DFT results

## melilite-type Sr2MgGe2O7
an estimate of Ce³⁺'s light (PBEsol ΔSCF and a learned potential's force constants, scaled to measurement) results
estimated Ce³⁺ 5d–4f photoluminescence (PL) energy: 3.27 eV

## (0001) Li2CuP surface (space group P6_3/mmc)
r²SCAN results
surface energy γ: 0.45 J m⁻²